SiGe3 (R3m) by DFT-PBE -> formation energy 0.02 eV/atom
Au5PdSn6 (P-3m1) by DFT-r2SCAN -> formation energy -0.20 eV/atom
δ-GaSe (P6₃mc) by RPBE+D3 -> formation energy -0.62 eV/atom; vs experimental value: GaSe (P-6m2): formation enthalpy -159 kJ/mol, or -0.824 eV/atom (298 K)
BaPtSi (P213) by DFT-PBE -> formation energy -0.93 eV/atom
SnTe (P63/mmc) by DFT (LDA) (remark: doubtful: it includes the strain energy of another functional's geometry) -> formation energy -0.08 eV/atom; vs experimental value: SnTe (Fm-3m): formation enthalpy -60.7 kJ/mol (298 K)
Sc₂YAlO₆ (R3) by SevenNet-l3i5 (machine-learned potential) -> formation energy -3.35 eV/atom
Nb₂Mo₂Ge₃Si₅ (Amm2) by RPBE (remark: doubtful: it includes the strain energy of another functional's geometry) -> formation energy -0.31 eV/atom
NbWMo₂Se₈ (P-6m2) by DFT (LDA) (remark: doubtful: it includes the strain energy of another functional's geometry) -> formation energy -0.69 eV/atom
CdZnSc₄O₈ (F-43m) by SevenNet-0 (machine-learned potential) -> formation energy -2.90 eV/atom
CoPtNi2Si4 (Pm) by DFT-r2SCAN (remark: doubtful: it includes the strain energy of another functional's geometry) -> formation energy -0.52 eV/atom
Hf₂CTa (Imm2) by DFT (LDA) (remark: doubtful: it includes the strain energy of another functional's geometry) -> formation energy -0.11 eV/atom
W₄S₃Se₅ (P3m1) by SevenNet-l3i5 (machine-learned potential) (remark: doubtful: it includes the strain energy of another functional's geometry) -> formation energy -0.63 eV/atom
CuInSn (I4mm) by PET-OMat-S (machine-learned potential) (remark: doubtful: it includes the strain energy of another functional's geometry) -> formation energy 0.08 eV/atom
AlIn₃As₄ (P-43m) by DFT-PBE -> formation energy -0.29 eV/atom
Cd₂NiH₄ (Cmmm) by DFT-PBE (remark: doubtful: it includes the strain energy of another functional's geometry) -> formation energy 0.19 eV/atom
Ni₇Al₂Sn₂ (P-6m2) by MACE-MPA-0 (machine-learned potential) -> formation energy -0.27 eV/atom
PtPdGe (P-62m) by DFT (LDA) (remark: doubtful: it includes the strain energy of another functional's geometry) -> formation energy -0.47 eV/atom
β-SnF2 (P212121) by rev-vdW-DF2 -> formation energy -2.37 eV/atom; vs experimental value: SnF2 (C2/c): formation enthalpy -648.5 kJ/mol (298.15 K)
HfTi₃O₈ (P-42m) by DFT-PBEsol -> formation energy -3.14 eV/atom
FeAl₂B₆ (R-3m) by MACE-MPA-0 (machine-learned potential) -> formation energy 0.00 eV/atom
Fe₂CoNi₅ (Pmmm) by DFT-PBEsol -> formation energy -0.07 eV/atom
Pt₂Sb₃ (P6₃/mmc) by DFT-PBEsol -> formation energy -0.32 eV/atom
Ga₃P₂As (I-4m2) by DFT-PBE -> formation energy -0.39 eV/atom
Ni₃AgBi (P-6m2) by MACE-MPA-0 (machine-learned potential) -> formation energy 0.31 eV/atom
CrFeB₄ (P-6m2) by TPSS (remark: doubtful: it includes the strain energy of another functional's geometry) -> formation energy -0.24 eV/atom
Mo3Ru3Al5 (Cm) by DFT (LDA) -> formation energy -0.20 eV/atom
Th₂Sn (I4/mcm) by PET-MAD-S 1.6 (machine-learned potential) -> formation energy -0.54 eV/atom
Si3C2Ge (Imm2) by r²SCAN+rVV10 (remark: doubtful: it includes the strain energy of another functional's geometry) -> formation energy 0.09 eV/atom
CPb₃ (P-4m2) by PET-OMat-S (machine-learned potential) -> formation energy 0.82 eV/atom
Sc3Ga2N5 (C2/m) by PET-OMAD-S (machine-learned potential) -> formation energy -1.29 eV/atom
RuCu₃Al₈ (C2) by MACE-MPA-0 (machine-learned potential) -> formation energy -0.27 eV/atom
NaLiMg2Pd2H6 (P-3m1) by revPBE -> formation energy -0.11 eV/atom